Calculated properties

crystal  symmetry  case  theory  remark  result  experimental value
MgTa2O6 (magnesium tantalum oxide)  P42/mnm  (001)-oriented surface, 13.8 Å slab  PET-OMAD-S (machine-learned potential)  -  E_surf 2.25 J m⁻²  -
TiTe2 (titanium telluride)  R3m  2D sheet, 4 ML  LDA  doubtful  near-Fermi-level density of states (DOS, window half-width ≈ 0.2 eV) 0.552 states/eV per atom  -
NaLiCuW2O8  P1  -  GGA-PBE  -  maximum atom-resolved spin moment 0.602 μB  -
LaCuOS  P4/nmm  -  GGA-PBE  -  volume 17.1 Å3/atom  volume 17.00 Å³/atom (diffraction)
ordered In0.5Ga0.25Al0.25As0.25P0.75  Cm  -  PBEsol+D3  -  calculated energy gap 1.13 eV  -
4H-SiC  P63mc  -  PW91  doubtful: it includes the strain energy of another functional's geometry  ΔEf -0.28 eV per atom  formation enthalpy -66.6 kJ/mol (4H)
LuSc2N3 (lutetium scandium nitride)  Immm  (010)-oriented surface, 6.9 Å slab  MACE-MPA-0+D3(BJ) (machine-learned potential)  -  E_surf 1.77 J m⁻²  -
HfNi intermetallic  -  (010) slab, roughly 15 angstroms thick  GGA-PBEsol  -  calculated energy gap 0.00 eV  -